{"compound": "POF3", "space_group": "R3m", "method": "r2SCAN+D4", "cell volume per atom [Å^3/atom]": 15.7}
{"compound": "monoclinic Fe2NiOF6", "space_group": "Cc", "method": "r2SCAN+U", "volumetric mass density [g/cm³]": 4.35, "energy relative to competing phases [meV per atom]": 119}
{"compound": "K2InAlTe4", "space_group": "I-4", "method": "r2SCAN", "magnetization M [μB per atom]": 0.00}
{"compound": "tetragonal Pd2IrHf(111)", "space_group": "P4/mmm", "method": "r2SCAN", "work function [eV]": 4.76}
{"compound": "orthorhombic CuPS", "space_group": "Imm2", "method": "r2SCAN", "modulus of rigidity (G) [GPa]": 44.7, "Young's modulus [GPa]": 115}
{"compound": "orthorhombic Mn4RbAsSe3", "space_group": "Cmcm", "method": "r2SCAN+rVV10", "cell volume per atom [Å^3/atom]": 27.4}
{"compound": "trigonal Bi2PbO6", "space_group": "P-31m", "method": "LDA", "volumetric mass density [g/cm³]": 8.66}
{"compound": "rhombohedral ScLiS2", "space_group": "R-3m", "method": "HSE06", "E_form [eV atom⁻¹]": -1.97}
{"compound": "HfAuIn", "space_group": "F-43m", "method": "r2SCAN", "net Bader charge of gold [e]": -1.93}
{"compound": "tetragonal NbMnBa2O6", "space_group": "I4/mmm", "method": "r2SCAN+rVV10", "calculated energy band gap [eV]": 0.74}
{"compound": "tetragonal Cu4KS3", "space_group": "P4/mmm", "system": "spin-restricted", "method": "r2SCAN", "volumetric mass density [g/cm³]": 4.68, "cohesive energy Ec [eV atom⁻¹]": 3.68, "total density of states (TDOS) at EF [per eV per atom]": 0.42, "lab value": "Cu4KS3 (tetragonal, P4/mmm): density 4.565 g/cm³ (X-ray density)"}
{"compound": "tetragonal SrCs2Br2Cl2", "space_group": "I4/mmm", "method": "r2SCAN", "cell volume per atom [Å^3/atom]": 41.5}
{"compound": "tetragonal ZnMg4Se5", "space_group": "I-4", "method": "r2SCANh", "E_form [eV atom⁻¹]": -1.38}
{"compound": "rhombohedral Cr3Fe2LiO8", "space_group": "R-3m", "method": "r2SCAN", "FM stabilisation energy with both spin configurations on a common structure [meV per magnetic atom]": -227.0, "shift in FM stabilisation energy relative to antiparallel order for each 1% of volume expansion [meV per magnetic atom]": 5.69, "volume change on going from antiparallel to parallel spin order [%]": 1.64, "FM/AFM ratio of local magnetic moment magnitudes": 1.05}
{"compound": "cubic InCuCs2Cl6", "space_group": "Fm-3m", "method": "HSE06", "calculated Eg^dir [eV]": 1.23}
{"compound": "orthorhombic disulfur dibromide", "space_group": "Aea2", "method": "HSE06", "calculated energy band gap [eV]": 3.01}
{"compound": "SrMo6S8", "space_group": "R-3", "method": "PBE", "cell volume per atom [Å^3/atom]": 19.3, "lab value": "volume 18.81 Å³/atom (diffraction)"}
{"compound": "monoclinic CrCo2Cl6", "space_group": "C2/m", "method": "r2SCAN+U+rVV10", "remark": "the magnetic order is undecided", "magnetization M [μB per atom]": 0.00}
{"compound": "rhombohedral Sn3MgCs2Ge", "space_group": "R3m", "method": "r2SCAN", "cell volume per atom [Å^3/atom]": 39.2}
{"compound": "monoclinic BiLaO3", "space_group": "P21/m", "method": "HSE06", "cell volume per atom [Å^3/atom]": 16.7}
{"compound": "Cs2AgScF6", "space_group": "Fm-3m", "method": "DD-r2SCANH with spin-orbit coupling", "calculated energy band gap [eV]": 8.34}
{"compound": "cubic NiHgRb2Cl6", "space_group": "Fm-3m", "method": "r2SCAN+rVV10", "E_form [eV atom⁻¹]": -1.52}
{"compound": "hexagonal Au2CuMg3Ho3", "space_group": "P-62m", "method": "r2SCAN", "remark": "4f moments left out", "magnetization M [μB per atom]": 0.00}
{"compound": "rhombohedral lithium niobite", "space_group": "R-3m", "method": "r2SCAN", "cell volume per atom [Å^3/atom]": 9.6, "lab value": "LiNbO2 (P63/mmc): volume 9.66 Å³/atom (diffraction)"}
{"compound": "rutile manganese(II) fluoride", "method": "r2SCAN+U fit to orders, Monte Carlo", "Néel temperature from energy mapping [K]": 59, "lab value": "Néel temperature 68 K (rutile)"}
{"compound": "AgMnF3", "space_group": "R-3c", "method": "HSE06", "Eg (HSE06) [eV]": 2.79}
{"compound": "rutile-type zinc fluoride", "method": "PBE", "modulus of rigidity (G) [GPa]": 34, "Young's modulus [GPa]": 91, "lab value": "shear modulus 39.4 GPa"}
{"compound": "tetragonal BiTiZr", "space_group": "I4/mmm", "method": "PBE", "magnetization M [μB per atom]": 0.00}
{"compound": "hexagonal MnWB", "space_group": "P-62m", "method": "r2SCAN", "largest atomic magnetic moment [μB]": 1.91, "magnetization [T]": 0.12, "magnitude of the spin polarization at the Fermi level [%]": 18, "energetic preference for ferromagnetism over the lowest-lying alternative ordering [meV per magnetic atom]": -107}
{"compound": "hexagonal Cu2Y", "space_group": "P6/mmm", "method": "PBE", "B0 [GPa]": 81}
{"compound": "Y3Au7In2", "space_group": "Immm", "method": "r2SCAN", "magnetization M [μB per atom]": 0.00}
{"compound": "monoclinic sodium metaphosphate", "space_group": "P21/c", "method": "HSE06", "calculated Eg^dir [eV]": 7.32}